crystal; symmetry; case; theory; volume [Å³ per atom]; experiment
ZnO; P63mc; (11-20)-plane biaxial strain: -0.5%; r²SCAN; 11.7; -
Mg2Sb2O7; C2/m; -; r²SCAN; 13.6; -
Au2Ni4In2BC; I4/mmm; -; r2SCAN+rVV10; 13.2; -
Sr2TlTaO6; Fm-3m; -; HSE; 14.3; -
MgBe2SeS2; Cc; -; GGA-PBEsol; 17.6; -
RhBiS; P213; -; HSE; 19.3; -
HfNb2C3; P-3m1; -; MS1; 13.6; -
Pb5CdSe3Te3; P3m1; -; PBEsol0; 29.5; -
LuAlNb2O8; Cm; -; SevenNet-l3i5 (machine-learned potential); 13.8; -
Hf2MnN; Cmcm; -; GGA-PBEsol; 14.6; -
Ta6O; C2/m; -; BEEF-vdW; 16.6; -
PtNiAl2; Fm-3m; -; GGA-PBEsol; 13.1; -
Na3SH; Pm-3m; -; GGA-PBEsol; 16.8; -
In2B4As3Bi3; P3m1; -; r²SCAN; 22.0; -
CoAuBi3; P21/m; (001)-plane biaxial strain: +2%; r²SCAN; 25.2; -
NaGaSe2; P-3m1; -; MS2; 21.4; -
Sc2GaAl; Pmma; -; r²SCAN; 18.9; -
In3Al3NP5; P3m1; +1.5% uniaxial deformation along [1-100]; GFN1-xTB (tight binding); 22.5; -
Ge3Si2C3; Fmm2; -; HSE12+SOC; 13.2; -
LT-TiPtGe; -; +1.5% uniaxial deformation along [110]; PET-OMAD-S (machine-learned potential); 17.4; -
CaMgS2; P4/mmm; (001)-plane biaxial strain: +3.6%; r2SCAN+D4; 21.6; -
Cs4TlI4Cl; I4; +0.8% uniaxial deformation along [100]; LDA; 47.9; -
LiBSe2; I-42d; -; SevenNet-0+D3(BJ) (machine-learned potential); 17.4; -
Cs3AuC4N4; R3c; -; r²SCAN; 25.4; -
Ga2AlP2As; P3m1; -; r²SCAN; 21.1; -
Cu2ZnCl4; P-42m; -; r²SCAN; 21.5; -
stannite Cu2ZnSiS4; I-42m; -; WC; 17.7; Cu2ZnSiS4 (Pmn21): volume = 18.26 Å³/atom (296 K, diffraction)
RbAgAsCl6; C2; -; r2SCAN+SOC; 31.3; -
BaHfAs2; R-3m; -; PET-OMat-S (machine-learned potential); 27.0; -
La2TiNbGe2; P-4m2; -1% biaxial strain in the (001) plane; r²SCAN; 23.5; -
Sc3Te2S2; C2/m; -; GGA-PBEsol; 22.7; -
PbZnS2; Pmn21; -; r2SCAN+SOC; 25.5; -